First-principles data

We ran RPBE on TiHfPb2O6 in Pmm2 and found that its theoretical smallest direct gap is 2.403 eV.
We ran DFT-PBEsol on GaScN2 in P-3m1 and found that its theoretical smallest direct gap is 0.945 eV.
We ran HSE06@PBE on Sb2Se2Te in R-3m (uniaxial strain ∥ [1-100]: -1%) and found that its theoretical smallest direct gap is 0.437 eV.
When cadmium metaarsenate (CdAs2O6) in P-31m is calculated with PW91, the theoretical smallest direct gap is 2.546 eV.
When a sheet of WSe2 (on the lattice of WS2) is calculated with HSE06@PBE, the theoretical smallest direct gap is 2.722 eV.
We ran GW (G0W0@PBEsol) on cubic tungsten trioxide (+0.75% biaxial strain parallel to (001)) and found that its theoretical smallest direct gap is 2.164 eV. Experimentally, unstrained WO3 (P21/c) has a smallest direct gap of 3.5 eV (direct optical gap, photoelectrochemical).
We ran PBEsol0 on cubic lithium bismuthide in Fm-3m and found that its theoretical smallest direct gap is 2.264 eV.
We ran HSE06@PBE on Ga2BAs3 in Imm2 (-3% biaxial strain parallel to (010), zero out-of-plane strain) and found that its theoretical smallest direct gap is 1.421 eV.
When Sn3PbO4 in Cm is calculated with DFT-PBE, the theoretical smallest direct gap is 1.436 eV.
We ran PBE+D3 on wurtzite CdS in P63mc and found that its theoretical smallest direct gap is 1.188 eV. Measurements on CdS (P63mc) find a band gap of 2.42 eV (bulk).
We ran DFT-PBEsol on AlGaO3 in R3c and found that its theoretical smallest direct gap is 3.775 eV. As measured, AlGaO3 (alloy, R-3c) has a band gap of 6.45 eV (film, XPS energy-loss onset).
We ran PBE0 on PbTiSr2O6 in P4/mmm and found that its theoretical smallest direct gap is 2.686 eV.
When matlockite-type BaFI is calculated with HSE06@PBE, the theoretical smallest direct gap is 4.994 eV.
We ran rev-vdW-DF2 on SnPS3 in C2/m and found that its theoretical smallest direct gap is 1.120 eV.
When wurtzite beryllium telluride (-1.5% biaxial strain parallel to (0001)) is calculated with vdW-DF-C09, the theoretical smallest direct gap is 3.348 eV. Measurements on unstrained BeTe (F-43m) find a smallest direct gap of 4.2 eV.
When sodium nitrite (NaNO2) in Imm2 is calculated with PBE+D4, the theoretical smallest direct gap is 2.618 eV. As measured, it has an optical gap of 3.14 eV (293.15 K, optical absorption edge).